Computed values

[TPSSh] stranskiite (CuZn2As2O8): maximum local spin moment = 0.690 μ_B
[r2SCAN] Mg2BeBN3 (space group P63/mmc): mh* (harmonic average over directions) = 1.090 m_e
[PBEsol] SrMgO2 (space group P4/mmm) (remark: without LO-TO splitting): maximum zone-center phonon frequency (no LO-TO splitting) = 477 1/cm
[r2SCAN] ilmenite-type TiNiO3 (remark: not the ground state): min. optical phonon freq. at Γ (imag. as negative) = 194.9 1/cm
[PBEsol] InTiF5 (space group Imm2): incompressibility = 30 GPa
[PBEsol] Mg2Si2PAs3 (space group C2) (remark: doubtful): total (electronic + ionic) dielectric constant = 12.3
[WC] MnPtNi2 (space group C2/m): N(E) within ~0.4 eV of EF = 1.076 states/eV per atom, spin polarisation in the vicinity of the Fermi level = 14.79 %, maximum local spin moment = 3.352 μ_B
[LDA] LiSrP (space group P4/nmm): cell volume per atom = 20.3 A^3/atom
[MACE-MPA-0 (machine-learned potential)] BaLuO6Br (space group P312): cell volume per atom = 16.1 A^3/atom
[HSE06] MoN (space group I4/mmm), on the lattice of CrN: calculated Eg = 0.00 eV [measured: unstrained MoN (P63mc): band gap 0 eV (a metal, no gap)]
[rVV10] Ga2Br4ICl (space group Cm): incompressibility = 20 GPa
[r2SCAN] monoclinic Gd2O3 (space group C2/m): total magnetic moment per atom = 2.80 Bohr magnetons per atom
[HSE06] SnPb3C2Ge2 (space group Pmm2), -1.6% biaxial strain parallel to (001): N(E) within ~0.2 eV of EF = 0.211 states/eV per atom, strain energy per atom = 4.323 meV per atom, ⟨σ∥⟩ (tension positive) = -1.858 GPa
[LDA] HgTeSeS (space group C2/m) (remark: doubtful: it relaxed to a cell whose proportions differ from the given one's by over 8%): Voigt–Reuss–Hill shear modulus = 22.00 GPa, E_Hill = 56.48 GPa, maximum phonon frequency at Γ (simulation cell) = 315.7 1/cm, ν_VRH = 0.283
[PBEsol] SrPbBr3Cl (space group Pmm2): average electron effective mass = 0.39 m_e
[PBEsol] ZrS (space group P4/nmm), +2% biaxial strain in the (001) plane, other dimensions held (remark: doubtful): N(E) within ~0.2 eV of EF = 0.665 states/eV per atom, mean magnitude of the group velocity on the Fermi surface = 5.280 10⁵ m/s
[r2SCAN] Cs2Li4Br5Cl (space group I-42m) (remark: without LO-TO splitting): maximum zone-center phonon frequency (no LO-TO splitting) = 375 1/cm
[LDA] Ti4S2Se5Te (space group P3m1) (remark: doubtful: it includes the strain energy of another functional's geometry): E_form = -1.16 eV/atom
[PBEsol+SOC] TiNbMoIr (space group F-43m): N(E) within ~0.2 eV of EF = 0.387 states/eV per atom
[MACE-MPA-0 (machine-learned potential)] Ce2TiAlO6 (space group R-3): E_form = -3.30 eV/atom
[PBEsol] CsKScInCl6 (space group R3): incompressibility = 18 GPa
[BEEF-vdW] TaNb7Mo4 (space group I4/mmm): N(E) within ~0.4 eV of EF = 1.002 states/eV per atom, E_mix (ref. Ta2Mo and Nb2Mo, both P4/mmm) = 4.072 meV per atom
[HSE06] rutile iridium oxide, uniaxial [001] strain of +3%: N(E) within ~0.2 eV of EF = 0.395 states/eV per atom
[r2SCAN] vanadium monoselenide (space group P-6m2): mass density = 6.996 g/cc, average nearest-neighbor distance = 2.508 Å, lattice constant a = 3.311 Å, unit-cell edge length c = 3.247 Å, average nearest-neighbor distance at the 6-coordinate V site = 2.508 Å
[PET-OMAD-S (machine-learned potential)] HfTaNi4Si4 (space group Cmmm) (remark: without LO-TO splitting): maximum zone-center phonon frequency (no LO-TO splitting) = 545 1/cm
[r²SCAN+rVV10] MnCoP4 (space group P2/m): N(E) within ~0.2 eV of EF = 0.145 states/eV per atom, spin polarisation in the vicinity of the Fermi level = -36.17 %, maximum local spin moment = 0.706 μ_B
[PBEsol] Sc4In3N7 (space group R-3m) (remark: doubtful): total (electronic + ionic) dielectric constant = 45.4
[r2SCAN] WNi3Pd (space group Cm): N(E) within ~0.4 eV of EF = 0.890 states/eV per atom, maximum phonon frequency at Γ (simulation cell) = 258.2 1/cm, E_mix (ref. WPd4 and WNi4, both I4/m) = 44.29 meV per atom
[r2SCAN] HgZn7Te8 (space group P3m1): mh* (harmonic average over directions) = 0.302 m_e
[PBEsol] Bi2O2Te (space group I4/mmm), -0.8% biaxial strain in the (110) plane: N(E) within ~0.2 eV of EF = 0.054 states/eV per atom, strain energy per atom = 1.234 meV per atom, ⟨σ∥⟩ (tension positive) = -1.281 GPa
[HSE06] CoCu7 (space group Fm-3m) (remark: not the ground state; doubtful; without LO-TO splitting): maximum zone-center phonon frequency (no LO-TO splitting) = 247 1/cm
[PBEsol] MoTiSiGe3 (space group C2), -2.25% biaxial strain parallel to (010) (remark: without LO-TO splitting): maximum zone-center phonon frequency (no LO-TO splitting) = 396 1/cm